We ran DD-r2SCANH on CsScCdBr6 (P312) and found that its calculated smallest direct gap is 5.997 eV.
We ran HSE06 on ordered In0.8Ga0.2P (I-4) (uniaxially strained by -3% along [100]) (remark: without LO-TO splitting) and found that its top optical phonon is 363 cm⁻¹.
When NbSi2C3 (P3m1) is calculated with PET-OMat-S (machine-learned potential), the bulk modulus is 192 GPa.
We ran HSE06 on CaS3 (Aea2) ((001) plane strained biaxially by -2.25%, remaining dimensions unchanged) and found that its calculated band gap is 1.89 eV.
When Al4N3As (Pmm2) is calculated with PBEsol, the energy of formation is -0.97 eV per atom.
We ran PET-OMat-S (machine-learned potential) on Hg2Cd3S5 (R3m) and found that its lowest optical phonon at the zone centre (negative if imaginary) is 21.73 cm⁻¹.
When GeS2 (I-42d) (pressurized to 6 GPa) is calculated with PBEsol (remark: doubtful: two programs disagree under PBEsol), the mean lattice thermal conductivity at 300 K is 4.812 W/(m K), the lattice thermal conductivity along the c axis at 300 K is 6.444 W/(m K) and the mean lattice thermal conductivity at 300 K with a single isotope of each element is 4.987 W/(m K).
We ran r2SCAN on AlPd5Hf (P4/mmm) and found that its density of states within about 0.2 eV of the Fermi level is 0.169 states/eV per atom.
When VMgO3 (Cmcm) is calculated with SCAN+rVV10 (remark: doubtful: it includes the strain energy of another functional's geometry), the energy of formation is -2.90 eV per atom.
We ran r2SCAN on ordered ZnSi0.5Ge0.5P0.5As1.5 (P1) and found that its calculated band gap is 1.13 eV.
We ran r2SCAN on ZnHgBeSe3 (Imm2) and found that its mean electron mass is 0.12 electron masses.
When ZrAg2Ga (I4/mmm) is calculated with PBEsol, the volume is 17.6 Å³ per atom.
When PbSr4Te5 (I4/mmm) is calculated with optB88-vdW, the calculated band gap is 1.44 eV.
When α-NaFeO2-type SrHfN2 (R-3m) (+1% biaxial strain in the (0001) plane) is calculated with r2SCAN, the energy relative to the unstrained cell is 3.275 meV/atom and the mean in-plane stress, positive in tension is 3.869 GPa.
When AuNaF2 (P6_3/mmc) (same cell size and shape as NaAgF2) is calculated with r2SCAN, the calculated smallest direct gap is 0.642 eV.
When IrSiTe (P2_1/c) is calculated with PET-MAD-S 1.6 (machine-learned potential), the bulk modulus is 136 GPa.
We ran DSH+SOC on LiGeTaO5 (C2/c) and found that its calculated smallest direct gap is 6.696 eV.
In the lab, InCuS2 (I-42d) shows a Debye temperature of 273 K (roquesite, extrapolated to 0 K). When chalcopyrite InCuS2 (I-42d) is calculated with r2SCAN, the elastic constant C33 is 97.00 GPa, the elastic constant C44 is 39.74 GPa, the Poisson's ratio (Hill average) is 0.335, the longitudinal speed of sound in a polycrystal is 4.809 km/s, the transverse speed of sound in a polycrystal is 2.394 km/s and the elastic Debye temperature is 289.0 K.
Measurements on HI (C2/c) at ambient pressure find a volume of 28.91 Å³/atom (diffraction). We ran HSE06+D3 on HI (Cmc2_1) (pressurized to 1 GPa) and found that its volume is 26.8 Å³ per atom.
When Sn3Se2Te4 (P-3m1) (on the lattice of Zr3Se2Te4) is calculated with rVV10, the mean distance to the nearest neighbour is 2.932 Å and the mean distance from the Sn site to its 6 nearest neighbours is 2.936 Å.
We ran r2SCAN+D3(BJ) on HfPbSe3Te (P3m1) (+1.6% biaxial strain in the (0001) plane) and found that its density of states within about 0.2 eV of the Fermi level is 0.166 states/eV per atom, its energy relative to the unstrained cell is 4.545 meV/atom and its mean in-plane stress, positive in tension is 1.612 GPa.
We ran PET-OMAD-S (machine-learned potential) on In5N4As (I-4m2) and found that its volume is 17.6 Å³ per atom.
When ordered NaCl0.75Br0.25 (Pm-3m) is calculated with AM05, the static permittivity is 7.5.
When TiMgO3 (R-3) is measured, the band gap is 3.7 eV (geikielite). We ran MS1 on geikielite (TiMgO3) and found that its calculated smallest direct gap is 4.020 eV.
We ran PBEsol on Al2InBAs4 (R3m) and found that its shear modulus (Hill average) is 35.53 GPa, its Young's modulus (Hill average) is 91.69 GPa, its elastic constant C11 is 115.2 GPa, its elastic constant C12 is 51.30 GPa, its elastic constant C13 is 41.37 GPa and its elastic constant C33 is 161.8 GPa.
We ran HSE06+D3 on N3Cl (Cmc21) (at 2 GPa) and found that its volume is 15.7 Å³ per atom.
We ran PET-OMAD-S (machine-learned potential) on CsCl-type RuSi (Pm-3m) (-2.4% uniaxial strain along [111]) and found that its volume is 12.2 Å³ per atom.
When D1a Ni4Mo is calculated with vdW-DF2, the density of states within about 0.2 eV of the Fermi level is 1.148 states/eV per atom.
When ordered In0.5Al0.5O (P6_3/mmc) is calculated with r2SCAN, the volume is 11.7 Å³ per atom.
When Sn2SiC (P3m1) (uniaxially strained by +1% along [0001]) is calculated with PBEsol, the volume is 21.2 Å³ per atom.
When Ta2SrO6 (C2/m) (shear strain of +2.4% between the [100] and [010] directions) is calculated with PBEsol, the lowest optical phonon at the zone centre (negative if imaginary) is 102.1 cm⁻¹, the mean electronic relative permittivity is 3.895 and the long-wavelength refractive index (mean over directions) is 1.974.
When ordered Zr0.5Ti1.5NS (P3m1) is calculated with PBEsol, the elastic constant C33 is 351.8 GPa, the elastic constant C44 is 152.0 GPa, the Poisson's ratio (Hill average) is 0.237, the longitudinal speed of sound in a polycrystal is 8.166 km/s, the transverse speed of sound in a polycrystal is 4.794 km/s and the elastic Debye temperature is 682.2 K.